rock-salt LaAs (Fm-3m): calculated and measured properties

### Cohesive energy
| source | value | notes |
|---|---|---|
| r²SCAN | 5.24 eV/atom | calculated |
| GGA-PBE | 5.17 eV/atom | calculated |
| r2SCAN+rVV10 | 5.48 eV/atom | calculated |
| experiment | 1039 kJ/mol, or 5.384 eV per atom | heats of formation |

### Lattice constant a
| source | value | notes |
|---|---|---|
| GGA-PBE | 6.194 Å | calculated |
| r²SCAN | 6.198 Å | calculated |
| GGA-PBEsol | 6.11 Å | calculated |
| experiment | 6.151 Å | diffraction |
| experiment | 6.137 Å | NaCl type |
| experiment | 6.13 Å | NaCl type (B1) |

### Volume
| source | value | notes |
|---|---|---|
| LDA | 27.91 Å³/atom | calculated |
| GGA-PBEsol | 28.52 Å³/atom | calculated |
| BLYP | 31.33 Å³/atom | calculated |
| HSE | 29.54 Å³/atom | calculated |
| r²SCAN | 29.81 Å³/atom | calculated |
| LAK | 30.93 Å³/atom | calculated |
| MACE-MPA-0 (machine-learned potential) | 29.84 Å³/atom | calculated |
| PET-MAD-S 1.6 (machine-learned potential) | 29.11 Å³/atom | calculated |
| PBE+D4 | 29.02 Å³/atom | calculated |
| PBE+D3(BJ) | 28.73 Å³/atom | calculated |
| GGA-PBE | 29.71 Å³/atom | calculated |
| PBE+D3 | 29.13 Å³/atom | calculated |
| revPBE | 30.32 Å³/atom | calculated |
| MS-PBEl | 29.67 Å³/atom | calculated |
| experiment | 29.09 Å³/atom | diffraction |
| experiment | 28.72 Å³/atom | diffraction |

### Bulk modulus
| source | value | notes |
|---|---|---|
| PET-MAD-S 1.6 (machine-learned potential) | 61.3 GPa | calculated |
| r2SCAN+rVV10 | 72 GPa | calculated |
| PBE+D3(BJ) | 70.28 GPa | calculated |
| MACE-MPA-0 (machine-learned potential) | 62.04 GPa | calculated |
| SevenNet-0 (machine-learned potential) | 62.81 GPa | calculated |
| r²SCAN | 70 GPa | calculated |
| RPBE | 60.89 GPa | calculated |
| GGA-PBEsol | 71.33 GPa | calculated |
| PET-OMAD-S (machine-learned potential) | 75.49 GPa | calculated |
| PBE+D4 | 70.47 GPa | calculated |
| PBE+D3 | 67.49 GPa | calculated |
| PET-OMat-S (machine-learned potential) | 62.52 GPa | calculated |
| LDA | 76.77 GPa | calculated |
| GGA-PBE | 65.62 GPa | calculated |
| experiment | 92 GPa | - |

### Formation energy
| source | value | notes |
|---|---|---|
| HSE | -1.8 eV/atom | calculated |
| the RPA on formation and cohesion (on r2SCAN's orbitals) | -1.67 eV/atom | calculated |
| GGA-PBEsol | -1.564 eV/atom | calculated |
| GGA-PBE | -1.567 eV/atom | calculated |
| PET-OMAD-S (machine-learned potential) | -1.387 eV/atom | calculated |
| BEEF-vdW | -1.562 eV/atom | calculated |
| SevenNet-0 (machine-learned potential) | -1.572 eV/atom | calculated |
| PBE+D3(BJ) | -1.58 eV/atom | calculated |
| RPBE | -1.561 eV/atom | calculated |
| r2SCAN+rVV10 | -1.834 eV/atom | calculated |
| r²SCAN | -1.838 eV/atom | calculated |
| MACE-MPA-0 (machine-learned potential) | -1.575 eV/atom | calculated |
| the RPA on formation and cohesion (on PBE's orbitals) | -1.66 eV/atom | calculated |
| the RPA on formation and cohesion (on PBEsol's orbitals) | -1.65 eV/atom | calculated |
| experiment | -73 kcal/mol, or -1.58 eV/atom | formation enthalpy, NaCl structure |